alpha-Sr2V2O7 (P-1): calculated and measured properties

Band gap
- calculated, HSE06: 5.06 eV
- calculated, PBE0: 5.87 eV
- calculated, r²SCAN+U: 3.85 eV
- calculated, DD-RSH-CAM with spin-orbit coupling: 7.09 eV
- calculated, G0W0 with spin-orbit coupling: 6.00 eV
- calculated, r²SCAN: 3.82 eV
- calculated, an optimally tuned hybrid with spin-orbit coupling: 5.96 eV
- measured: 2.97 eV (powder, UV-visible absorption edge)